First-principles data

- AuAgCu [I4mm]: DFT (r2SCAN) unit-cell parameter a 2.876 angstrom, unit-cell parameter c 11.20 angstrom, density 13.20 g/cc, mean NN distance 2.676 angstrom
- SrPdZnGa [R3m]: DFT (r2SCAN) unit-cell parameter a 4.386 angstrom, unit-cell parameter c 16.41 angstrom, density 5.997 g/cc, mean NN distance 2.712 angstrom
- Hf₃Te₂ [I4/mmm]: r2SCAN+D3(BJ) unit-cell parameter a 3.682 angstrom, unit-cell parameter c 18.19 angstrom, density 10.65 g/cc, mean NN distance 2.936 angstrom; vs observed: a = 3.684, c = 17.901 Å (cell quoted from ICSD entry 75936)
- CdZn₂S₂Se [Imm2]: hybrid DFT (HSE06) unit-cell parameter a 3.973 angstrom, unit-cell parameter b 12.08 angstrom, unit-cell parameter c 5.666 angstrom, density 4.717 g/cc, mean NN distance 2.402 angstrom, mean interatomic distance between cadmium and its 4 nearest neighbouring atoms 2.585 angstrom
- ZrNbAl₄ [F4̄3m]: DFT (r2SCAN) unit-cell parameter a 7.363 angstrom, density 4.859 g/cc, mean NN distance 2.751 angstrom, mean interatomic distance between aluminum and its 6 nearest neighbouring atoms 2.603 angstrom
- AgIn [Amm2]: DFT (r2SCAN) unit-cell parameter a 3.110 angstrom, unit-cell parameter b 12.55 angstrom, unit-cell parameter c 6.780 angstrom, density 8.382 g/cc, mean NN distance 2.782 angstrom
- CoCu2In2 [P3m1], at 4 GPa: DFT-PBEsol unit-cell parameter a 4.092 angstrom, unit-cell parameter c 5.289 angstrom, density 8.998 g/cc, mean NN distance 2.492 angstrom, shortest In nearest-neighbour distance 2.516 angstrom, longest In bond length in the first coordination shell 3.030 angstrom
- Ta3Te2 [I4/mmm]: r2SCAN+D3(BJ) unit-cell parameter a 3.471 angstrom, unit-cell parameter c 18.38 angstrom, density 11.97 g/cc, mean NN distance 2.875 angstrom, mean interatomic distance between tellurium and its 5 nearest neighbouring atoms 2.910 angstrom
- Li₂HgGeS₂Te₂ [C2]: DFT-PBEsol (remark: doubtful) unit-cell parameter a 12.87 angstrom, ⟨d⟩ from the Li site to its 4 NNs 2.557 angstrom
- InGa₃Te₂S₂ [P3m1], at 3 GPa: r2SCAN+D3(BJ) unit-cell parameter a 3.822 angstrom, unit-cell parameter c 15.71 angstrom, density 5.376 g/cc, mean NN distance 2.483 angstrom, shortest S nearest-neighbour distance 2.392 angstrom, longest S bond length in the first coordination shell 2.393 angstrom
- CuAuSn [I4/mmm]: DFT (r2SCAN) unit-cell parameter a 4.120 angstrom, unit-cell parameter c 12.79 angstrom, density 11.60 g/cc, mean NN distance 2.685 angstrom, shortest Au nearest-neighbour distance 2.655 angstrom, longest Au bond length in the first coordination shell 2.929 angstrom
- MgZnPb₂As₄ [I4̄]: DFT (r2SCAN) unit-cell parameter a 6.041 angstrom, unit-cell parameter c 12.24 angstrom, density 5.976 g/cc, mean NN distance 2.553 angstrom
- MgYAu2Cd2 [P-3m1]: DFT (r2SCAN) unit-cell parameter a 4.726 angstrom, unit-cell parameter c 6.564 angstrom, density 9.575 g/cc, mean NN distance 2.867 angstrom, shortest Cd nearest-neighbour distance 2.740 angstrom, longest Cd bond length in the first coordination shell 3.524 angstrom
- Cu₃SbTe₄ [I4̄2m]: DFT (r2SCAN) unit-cell parameter a 6.078 angstrom, unit-cell parameter c 12.08 angstrom, density 6.122 g/cc, mean NN distance 2.596 angstrom
- La₂O₂Se [I4/mmm]: DFT (r2SCAN) unit-cell parameter a 4.020 angstrom, unit-cell parameter c 12.77 angstrom, density 6.260 g/cc, mean NN distance 2.580 angstrom, shortest Se nearest-neighbour distance 3.446 angstrom, longest Se bond length in the first coordination shell 4.434 angstrom
- uzonite (As₄S₅), at 2 GPa: r2SCAN+D3(BJ) unit-cell parameter a 6.931 angstrom, unit-cell parameter b 7.777 angstrom, unit-cell parameter c 7.787 angstrom, density 3.709 g/cc, mean NN distance 2.248 angstrom, shortest As nearest-neighbour distance 2.240 angstrom; vs observed: As4S5 (P21/m): a = 7.973, b = 8.096, c = 7.148 Å (single crystal, single-crystal X-ray diffraction, on the paper's own axes); As4S5 (uzonite, P21/m) at ambient pressure: density 3.41 g/cm³ (from X-ray cell)